Simulation summary

crystal; symmetry; case; theory; remark; result; experiment
silver; -; thin film exposing the (10-10) face, ~10 Å thick, outermost Ag replaced by Cu; DFT-PBEsol; -; work function 4.64 eV; -
VNbC2; P-6m2; (11-20) surface, 5.9 Å film; DFT-r2SCAN; -; computed band gap 0.00 eV; -
In3AlP4; P3m1; (11-20) surface, 4.1 Å film; DFT-PBEsol; -; computed band gap 2.00 eV; In3AlP4 (alloy, P63mc): band gap 2.05 eV (nanostructure, 300 K, cathodoluminescence)
cubic tungsten trioxide; Im-3; tantalum-on-tungsten substitution, 1 in every 8 substituted; DFT-r2SCAN; doubtful: it includes the strain energy of another functional's geometry; substitution energy E_sub -0.83 eV; -
monoclinic arsenic telluride; C2/m; two-dimensional (2D) nanosheet, N = 4 layers; PBEsol+D3; -; electron affinity χ 4.29 eV; -
rhombohedral RuCuAl4 (11-20); R-3m; film thickness 8.1 Å; DFT-PBEsol; -; computed band gap 0.00 eV; -
BiSbTe3; P21/m; sheet, 2 layers; PBE+D3(BJ); -; cleaving energy 0.47 J/m^2; -
rhombohedral GeSi3 (11-20); R3m; 5.8-Å-thick slab passivated with hydrogen; DFT-PBEsol; -; electron affinity χ 3.37 eV; -